DFT results

When Co3Si2 in P-6m2 (fixed Ru3Si2 cell) is calculated with DFT (PBEsol), the magnetic moment is 0.52 μ_B/atom. When MnFePd2 in Pmmm is calculated with PET-OMat-S (machine-learned potential), the bulk elastic modulus is 151 GPa. We ran PET-OMat-S (machine-learned potential) on Pt6GeSi2 in P-62m and found that its cell volume per atom is 15.3 Å³/atom. We ran DFT-LDA on ScCl3 in R-3 ((0001) biaxial strain, ε = +4.5%) (remark: doubtful) and found that its electron effective mass m* is 5.70 m_e. When layered perovskite KLaTiO4 is calculated with r2SCAN meta-GGA, the cell volume per atom is 14.2 Å³/atom. In experiments on it, the volume is 14.20 Å³/atom (298 K, diffraction). We ran PET-OMat-S+D3(BJ) (machine-learned potential) on Ba2ZrTiO6 in P4/mmm (-1.5% uniaxial deformation along [001]) and found that its E_strain is 2.661 meV per atom and its uniaxial stress (tension positive) is -4.169 GPa. When CdHgSTe in P3m1 (uniaxial ε_[0001] = +1%, ε⊥ = 0) is calculated with DFT (PBE) (remark: without LO-TO splitting), the top zone-centre optical mode is 236 cm⁻¹. When chalcopyrite CuGaSe2 (6 GPa) is calculated with DFT (PBEsol), the lowest optical-branch frequency at the BZ center (negative for an imaginary mode) is 49.60 cm⁻¹. When BAl7N8 in P3m1 is calculated with DFT (PBEsol), the formation energy per atom is -1.37 eV/atom. When HgSe in P63mc is calculated with DFT (PBEsol), the cell volume per atom is 29.0 Å³/atom. In the lab, HgSe (F-43m) shows a volume of 28.15 Å³/atom (diffraction). When Ga3Al3NAs5 in Pmm2 (+1.6% biaxial strain in the (001) plane) is calculated with MACE-MPA-0 (machine-learned potential), the cell volume per atom is 21.6 Å³/atom. We ran HSE06@PBE on Ba3ZrHf2O9 in P4/mmm (-1.5% uniaxial deformation along [001]) and found that its calculated smallest valence-to-conduction band gap at the same k-point is 5.349 eV.